Task: estimate the MACE-MPA-0 (machine-learned potential) result for hcp Cu (+1% isotropic strain within the (112̄0) plane).
Answer: volume 12 Å³/atom
In experiments on unstrained Cu (Fm-3m), the volume is 11.83 Å³/atom (diffraction).

Task: estimate the DFT (PBE) result for CdGeS₂ (space group No. 140) (lattice parameters set to CdSnS₂ values) (remark: doubtful: it relaxed to a cell whose proportions differ from the given one's by over 8%).
Answer: density of states within about 0.4 eV of the Fermi level 0.332 states/eV per atom

Task: estimate the DFT (r2SCAN) result for BaSrHf₂O₆ (space group No. 38).
Answer: formation energy -3.6 eV/atom

Task: estimate the SevenNet-0 (machine-learned potential) result for SrMgHfTiO₆ (space group No. 216) (external pressure of 8 GPa).
Answer: volume 12 Å³/atom

Q: What does DFT (PBE) give for Bi₂O₂Te (space group No. 139)?
A: The lowest optical phonon at the zone centre (negative if imaginary) is 40.11 cm⁻¹.

Task: estimate the PBE+D3(BJ) result for Mo₂S₃Se (space group No. 164) (ε_biax = +3% in the (0001) plane, all other strains zero).
Answer: mean electron effective mass 0.58 m_e

Task: estimate the MEAM (force field) result for Fe₄Co₃ (space group No. 146) (remark: without LO-TO splitting).
Answer: highest zone-center phonon frequency 334 cm-1

Task: estimate the SevenNet-0 (machine-learned potential) result for Ge₃Si₃N₈ (space group No. 9).
Answer: volume 12 Å³/atom